First-principles data

rhombohedral iron phosphide Fe$_{12}$P$_{5}$ (space group No. 155)
functional: r2SCAN
shear modulus G: 84.9 GPa
E-modulus: 218 GPa
ν: 0.29
ρ: 7.19 g cm⁻³
bulk modulus (K): 171 GPa
A^U: 0.12

ZrGeO4 (space group I41/a)
functional: r2SCAN
shear modulus G: 97.6 GPa
E-modulus: 256 GPa
ν: 0.31
ρ: 6.02 g cm⁻³
bulk modulus (K): 225 GPa
A^U: 0.30
observed: bulk modulus 238 GPa

monoclinic niobium selenide NbSe$_{3}$ (space group No. 11)
functional: r²SCAN+rVV10
shear modulus G: 27.1 GPa
E-modulus: 67.7 GPa
ν: 0.25
ρ: 6.30 g cm⁻³
bulk modulus (K): 40.8 GPa
A^U: 2.3
observed: Young's modulus 250 GPa (298 K, along chain axis, vibrating reed); NbSe3 (monoclinic, Pm): density 6.406 g/cm³

rhombohedral tantalum gold carbide Ta$_{2}$AuC (space group No. 166)
functional: r2SCAN
shear modulus G: 97.8 GPa
E-modulus: 257 GPa
ν: 0.31
ρ: 16.1 g cm⁻³
bulk modulus (K): 229 GPa
A^U: 0.62

trigonal Cr$_{6}$C$_{2}$N (space group No. 162)
functional: r2SCAN
shear modulus G: 130 GPa
E-modulus: 309 GPa
ν: 0.18
ρ: 6.29 g cm⁻³
bulk modulus (K): 163 GPa
A^U: 0.02

monoclinic hafnium titanium iridium antimonide HfTiIr$_{2}$Sb$_{2}$ (space group No. 6)
functional: r2SCAN
shear modulus G: 74.4 GPa
E-modulus: 195 GPa
ν: 0.31
ρ: 11.8 g cm⁻³
bulk modulus (K): 170 GPa
A^U: 0.03

orthorhombic cesium manganese oxide Cs$_{3}$MnO$_{4}$ (space group No. 44)
functional: r²SCAN+U
shear modulus G: 10.4 GPa
E-modulus: 27.4 GPa
ν: 0.32
ρ: 4.58 g cm⁻³
bulk modulus (K): 26.1 GPa
A^U: 1.1

orthorhombic magnesium vanadium oxide Mg$_{2}$VO$_{3}$ (space group No. 71)
functional: r²SCAN+U
shear modulus G: 126 GPa
E-modulus: 305 GPa
ν: 0.21
ρ: 4.27 g cm⁻³
bulk modulus (K): 173 GPa
A^U: 0.03

AlTi4N3 (space group P63/mmc)
functional: r2SCAN
shear modulus G: 164 GPa
E-modulus: 391 GPa
ν: 0.19
ρ: 4.81 g cm⁻³
bulk modulus (K): 212 GPa
A^U: 0.01
observed: shear modulus 127 GPa (polycrystal, under 1 vol% TiN), Young's modulus 310 GPa (polycrystal, 295 K, ultrasonic pulse-echo), Poisson's ratio 0.22, density 4.7 g/cm³ (413 MAX phase), bulk modulus 216 GPa (powder, synchrotron X-ray diffraction in a diamond anvil cell to 55 GPa)

hexagonal Sc$_{4}$As$_{3}$Te (space group No. 194)
functional: r2SCAN
shear modulus G: 57.2 GPa
E-modulus: 140 GPa
ν: 0.23
ρ: 5.10 g cm⁻³
bulk modulus (K): 85.4 GPa
A^U: 0.14

triclinic BaAl$_{2}$GeS$_{6}$ (space group No. 1)
functional: r2SCAN
shear modulus G: 18.8 GPa
E-modulus: 47.9 GPa
ν: 0.28
ρ: 3.22 g cm⁻³
bulk modulus (K): 35.4 GPa
A^U: 1.4

monoclinic Ca$_{2}$MgTeO$_{6}$ (space group No. 12)
functional: r2SCAN
shear modulus G: 73.3 GPa
E-modulus: 187 GPa
ν: 0.28
ρ: 4.65 g cm⁻³
bulk modulus (K): 138 GPa
A^U: 0.29

tetragonal intermetallic Ti$_{3}$CoPd$_{2}$ (space group No. 123)
functional: r2SCAN
shear modulus G: 48.5 GPa
E-modulus: 132 GPa
ν: 0.36
ρ: 7.73 g cm⁻³
bulk modulus (K): 152 GPa
A^U: 0.70

orthorhombic barium gallium oxide BaGa$_{2}$O$_{4}$ (space group No. 36)
functional: r2SCAN
shear modulus G: 37.3 GPa
E-modulus: 96.9 GPa
ν: 0.30
ρ: 5.29 g cm⁻³
bulk modulus (K): 77.3 GPa
A^U: 0.21

monoclinic K$_{2}$Cu$_{3}$P$_{4}$O$_{12}$F$_{4}$ (space group No. 14)
functional: r2SCAN
shear modulus G: 22.5 GPa
E-modulus: 55.8 GPa
ν: 0.24
ρ: 3.43 g cm⁻³
bulk modulus (K): 34.4 GPa
A^U: 0.61

tetragonal Hf$_{2}$Ni$_{2}$Cu$_{2}$InAl (space group No. 115)
functional: r2SCAN
shear modulus G: 62.9 GPa
E-modulus: 166 GPa
ν: 0.32
ρ: 10.4 g cm⁻³
bulk modulus (K): 155 GPa
A^U: 0.78

tetragonal strontium platinum silver germanide Sr$_{2}$Pt$_{3}$AgGe$_{4}$ (space group No. 115)
functional: r2SCAN
shear modulus G: 35.9 GPa
E-modulus: 96.4 GPa
ν: 0.34
ρ: 9.59 g cm⁻³
bulk modulus (K): 102 GPa
A^U: 0.54

hexagonal intermetallic DyRhSn (space group No. 189)
functional: r2SCAN
shear modulus G: 44.8 GPa
E-modulus: 119 GPa
ν: 0.33
ρ: 10.2 g cm⁻³
bulk modulus (K): 118 GPa
A^U: 0.52

orthorhombic intermetallic ZrNb$_{2}$Sn (space group No. 63)
functional: r2SCAN
shear modulus G: 36.0 GPa
E-modulus: 99.3 GPa
ν: 0.38
ρ: 7.99 g cm⁻³
bulk modulus (K): 138 GPa
A^U: 7.4

Au2AlBi intermetallic (space group R-3m, no. 166)
functional: r2SCAN
shear modulus G: 27.7 GPa
E-modulus: 75.7 GPa
ν: 0.36
ρ: 12.2 g cm⁻³
bulk modulus (K): 92.0 GPa
A^U: 1.5

tetragonal La$_{2}$GeMoO$_{8}$ (space group No. 82)
functional: r2SCAN
shear modulus G: 33.0 GPa
E-modulus: 91.4 GPa
ν: 0.38
ρ: 5.82 g cm⁻³
bulk modulus (K): 131 GPa
A^U: 3.3

rhombohedral barium rhodium oxide Ba$_{6}$Rh$_{5}$O$_{15}$ (space group No. 155)
functional: r2SCAN
shear modulus G: 44.9 GPa
E-modulus: 116 GPa
ν: 0.29
ρ: 6.70 g cm⁻³
bulk modulus (K): 90.6 GPa
A^U: 0.34

ZrNiPdAl (space group P-3m1)
functional: r2SCAN
shear modulus G: 56.1 GPa
E-modulus: 151 GPa
ν: 0.34
ρ: 7.44 g cm⁻³
bulk modulus (K): 158 GPa
A^U: 0.27

tetragonal intermetallic Y$_{2}$Ag$_{3}$ZnAl$_{4}$ (space group No. 115)
functional: r2SCAN
shear modulus G: 37.3 GPa
E-modulus: 98.2 GPa
ν: 0.32
ρ: 5.75 g cm⁻³
bulk modulus (K): 89.8 GPa
A^U: 0.24